trigonal FrAu3S2 (P-3m1, trigonal) / r²SCAN+SOC / atomic volume 30.7 Å³/atom
B2 MnPd (Pm-3m, cubic), under biaxial strain of -1% in the (110) plane / r²SCAN+rVV10 (remark: not the ground state) / electronic density of states near the Fermi level (within about 0.2 eV) 0.491 states/eV per atom / spin polarisation in the vicinity of the Fermi level -44.16 % / highest spin moment of any atom 4.221 Bohr magnetons; vs observed: unstrained MnPd (P4/mmm): ordered moment 4.4 μB (for Mn, neutron diffraction)
cubic NiGaSn (F-43m, cubic) / RPA@r²SCAN / formation energy -0.28 eV per atom
tetragonal NaAcPb2S4 (I4/mmm, tetragonal) / r2SCAN / hole effective mass (harmonic mean over directions) 0.170 m0
NaIn2I2Cl (C2/c) / PET-OMat-S (machine-learned potential) (remark: doubtful: the cell and its end members may not have kept one structure) / mixing energy relative to NaIn2I3 and NaIn2Cl3 in the Immm structure -1.866 meV atom⁻¹
tetragonal KMgBN2 (I-4m2, tetragonal) / PBEsol / lowest q = 0 optical phonon frequency ν_opt (minus sign if imaginary) -179.5 1/cm / mean clamped-ion dielectric constant 3.346 / directionally averaged long-wavelength refractive index 1.829
tetragonal AgPt (P4/mmm, tetragonal), 3/3 superlattice / PBEsol / electronic density of states near the Fermi level (within about 0.4 eV) 0.812 states/eV per atom / unscreened plasma energy averaged over polarisation directions 5.901 eV / ab-plane unscreened plasma frequency 6.508 eV / intraband plasma frequency ωp (E ∥ c) 4.445 eV / ρ × λ (directional average) 8.604 10⁻¹⁶ Ω m² / (ρλ)_ab 6.986 10⁻¹⁶ Ω m²
trigonal Mg3Hg2ZnSe6 (P3m1, trigonal) / r2SCAN / electron effective mass m* 0.10 m0
rhombohedral KTlBa2Br6 (R3, rhombohedral) / r2SCAN (remark: without LO-TO splitting) / highest optical phonon frequency at Γ 130 1/cm
hexagonal Sc2GeS (P6_3/mmc, hexagonal) / MACE-MPA-0 (machine-learned potential) / single-crystal elastic constant C44 56.15 GPa / ν (Hill average) 0.272 / speed of sound (longitudinal, polycrystalline) 5.381 km s⁻¹ / polycrystalline transverse sound velocity 3.010 km s⁻¹ / θD from elastic constants 368.8 K
cubic Sn3GeTe4 (Pm-3m, cubic) / r2SCAN (remark: doubtful: the cell and its end members may not have kept one structure) / mixing energy relative to SnTe and GeTe in the Fm-3m structure 18.56 meV atom⁻¹
monoclinic AuInS4 (C2/m, monoclinic) / PBEsol / formation energy -0.14 eV per atom
cubic PtMn (Pm-3m, cubic) / r2SCAN (remark: not the ground state) / electronic density of states near the Fermi level (within about 0.2 eV) 0.443 states/eV per atom / mean magnitude of the group velocity on the Fermi surface 7.499 10⁵ m/s / spin polarisation in the vicinity of the Fermi level -32.52 % / highest spin moment of any atom 4.195 Bohr magnetons; vs observed: PtMn (ordered): ordered moment 4.3 μB (for Mn, neutron diffraction)
tetragonal Mn4Pd3Cu (P4/mmm, tetragonal) / LDA (remark: not the ground state) / net spin moment 2.12 μB per atom
cubic Mg3ZnO4 (Pm-3m, cubic), at 20 gigapascals / SCAN+rVV10 / atomic volume 8.5 Å³/atom
rhombohedral NaAgBr2 (R-3m, rhombohedral) / HSE12s / calculated E_gap 3.74 eV
CdGaSbSe (R3m), on the lattice of CdGaAsSe / PBEsol (remark: without LO-TO splitting) / highest optical phonon frequency at Γ 261 1/cm
tetragonal K2MnCl4Br2 (I4/mmm, tetragonal) / EV93 (remark: doubtful) / hole effective mass (harmonic mean over directions) 1.536 m0
CsGeFBr2 (P21/m) / PBEsol / atomic volume 28.9 Å³/atom
Cu2HgSnSe2Te2 (C2) / LDA / electronic density of states near the Fermi level (within about 0.4 eV) 0.161 states/eV per atom
L21 MnFe2Si, under biaxial strain of +1.6% in the (110) plane / LDA / net spin moment 0.75 μB per atom; vs observed: unstrained MnFe2Si (Fm-3m): saturation moment per atom 0.4625 μB (2 K, spontaneous magnetization)
Ag2CO3 (P21/m), at 4 GPa / HSE06 / calculated E_gap 1.95 eV; vs observed: Ag2CO3 (P21/m): optical gap 2.36 eV (from a Tauc plot for an indirect gap, at an unstated temperature, by diffuse reflectance, on a powder)
triclinic Ba3As2P4N8O6 (P-1, triclinic) / r2SCAN (remark: without LO-TO splitting) / highest optical phonon frequency at Γ 1181 1/cm
tetragonal Sr2ZnO2ClBr (I4mm, tetragonal) / PBEsol+D3 / formation energy -2.54 eV per atom